Computed values

| Crystal | Space group | Case | Method | Volume [Å3/atom] | measured |
|---|---|---|---|---|---|
| Mo6SnPb | Pm-3 | +1.5% biaxial strain in the (001) plane | PET-OMAD-S (machine-learned potential) | 16.9 | - |
| Sr₂CdGeN | No. 11 | (001)-plane biaxial strain: -3% | r2SCAN+D3(BJ) | 23.6 | - |
| delafossite LaCuO₂ | No. 166 | (112̄0)-plane biaxial strain: -1.5% | DFT (PBEsol) | 17.4 | unstrained LaCuO2 (R-3m): volume = 18.10 Å³/atom (diffraction) |
| Fe₂Pt₄SeS₃ | No. 8 | - | r2SCAN+rVV10 | 14.9 | - |
| BaCa₂Ga₄ | No. 71 | - | vdW-DF2 | 30.3 | - |
| ordered Cd₀.₂₅Hg₀.₇₅S | No. 160 | - | r2SCAN meta-GGA | 26.0 | - |
| La₃Cd₂Sn₄ | No. 12 | - | HSEsol+SOC | 27.8 | - |
| Pb₂SiC | No. 160 | at 0.5 GPa | HSE06 hybrid DFT | 21.4 | - |